DFT results

Formula; Space group; System; Functional; Remark; Highest-frequency Γ mode without LO–TO splitting [cm^-1]; observed
hexagonal-diamond Ge; P6_3/mmc, no. 194; -; PET-MAD-S 1.6 (machine-learned potential); without LO-TO splitting; 291; highest zone-centre phonon = 299 cm⁻¹ (4-layer polytype, powder, Raman)
NbP; I4_1md, no. 109; under biaxial strain of -3% in the (110) plane; PBEsol; without LO-TO splitting; 433; unstrained NbP (non-centrosymmetric body-centred tetragonal (NbAs type), I41md): highest zone-centre phonon = 389.2 cm⁻¹ (single crystal, 300 K, polarized micro-Raman)
ZnHgSeTe; Pmm2, no. 25; under biaxial strain of -0.5% in the (100) plane; PBE; without LO-TO splitting; 175; -
Al3PSb2; I-4m2, no. 119; -; RPBE; without LO-TO splitting; 375; -
Mn3Ir2Al3; P-6m2, no. 187; -; SevenNet-0 (machine-learned potential); without LO-TO splitting; 362; -
rock-salt NaBr; Fm-3m; -; PBE+D3(BJ); without LO-TO splitting; 146; NaBr (Fm-3m): highest zone-centre phonon = 135 cm⁻¹ (film, far-infrared transmission)
AuCrO2; R-3m, no. 166; -; r2SCAN; "not the ground state; without LO-TO splitting"; 652; -
InGa3As2Sb2; P3m1, no. 156; under biaxial strain of +1.6% in the (0001) plane; PBE; without LO-TO splitting; 231; -
cubic SrF2; Fm-3m, no. 225; under biaxial strain of +1% in the (110) plane; PET-OMat-S (machine-learned potential); without LO-TO splitting; 269; unstrained SrF2 (fluorite, Fm-3m): highest zone-centre phonon = 383 cm⁻¹ (300 K)
Al4P2AsSb; Cm, no. 8; -; r2SCAN; without LO-TO splitting; 420; -
TiS2; -; ultrathin sheet, fixed TiSe2 cell; r2SCAN+SOC; without LO-TO splitting; 355; -
TiTaAl4; Amm2, no. 38; -; PET-MAD-S 1.6 (machine-learned potential); without LO-TO splitting; 363; -
RuNi2Si; Fm-3m, no. 225; -; MACE-MPA-0 (machine-learned potential); without LO-TO splitting; 213; -
Ga2AlAs2Sb; P3m1, no. 156; -; PET-OMat-S (machine-learned potential); without LO-TO splitting; 320; -
ScTaPt2Ga2; Pmc2_1, no. 26; -; MACE-MPA-0 (machine-learned potential); without LO-TO splitting; 255; -
RhCu; P-6m2; -; PBEsol; without LO-TO splitting; 265; -
InGaPSb; P3m1; -1.2% biaxial strain in the (0001) plane; PBE; without LO-TO splitting; 315; -
α-LiAlO2; R-3m; +1% uniaxial strain along [0001], other dimensions held; PET-OMat-S (machine-learned potential); "doubtful: a control may not isolate what it is meant to, or may not be quite as described; without LO-TO splitting"; 698; -
Th2N2Se; I4/mmm, no. 139; -; r2SCAN; without LO-TO splitting; 568; -
CdAg4Sb2; R-3m, no. 166; -; PET-MAD-S 1.6 (machine-learned potential); without LO-TO splitting; 137; -
Ti2Fe4SnC; R-3m, no. 166; -; PET-OMat-S (machine-learned potential); without LO-TO splitting; 513; -
BaSnN3; Pm-3m, no. 221; pressurized to 1.5 GPa; PBE; without LO-TO splitting; 624; -
MgCoO2; P3m1, no. 156; -; rigid-ion Morse (force field); "not the ground state; without LO-TO splitting"; 609; -
Heusler LiIrGa2; -; -; r2SCAN; without LO-TO splitting; 382; -
ScIn2AlN4; Cmmm, no. 65; -; r2SCAN; without LO-TO splitting; 668; -
NaLiSiH6; F-43m, no. 216; [111] axis strained uniaxially by +0.5%; PBE; without LO-TO splitting; 1895; -
WS2; -; ultrathin sheet, strained +1.5% along both in-plane axes; GFN1-xTB (tight binding); without LO-TO splitting; 440; -
SrO2; I4/mmm, no. 139; fixed SrN2 cell; PBE; without LO-TO splitting; 956; unstrained SrO2 (I4/mmm): highest zone-centre phonon = 865 cm⁻¹ (powder, Raman)
WMoS2Se2; P-6m2; +3.6% biaxial strain in the (0001) plane; MACE-MPA-0+D3(BJ) (machine-learned potential); without LO-TO splitting; 425; -
zinc-blende InP; F-43m; -; LDA; without LO-TO splitting; 305; highest zone-centre phonon = 306.9 cm⁻¹ (zinc blende (B3), confocal micro-Raman)
TiO2; P3_221, no. 154; under biaxial strain of +1.6% in the (0001) plane; PW91; without LO-TO splitting; 956; unstrained TiO2 (rutile, P42/mnm): highest zone-centre phonon = 826 cm⁻¹ (Raman-active B2g mode)
SiGe; R-3m, no. 166; under biaxial strain of +1% in the (0001) plane; PBE; without LO-TO splitting; 458; Si0.5Ge0.5 (diamond-type random alloy, Fd-3m): highest zone-centre phonon = 490 cm⁻¹ (film, 300 K, Raman scattering)